Compound  Case  Theory  Remark  Highest-frequency Γ mode without LO–TO splitting [cm^-1]  measured
2H-gallium antimonide  -2% (10-10) biaxial strain  PBEsol  without LO-TO splitting  231  unstrained GaSb (zinc blende, F-43m): highest zone-centre phonon = 225.6 cm⁻¹ (Raman scattering)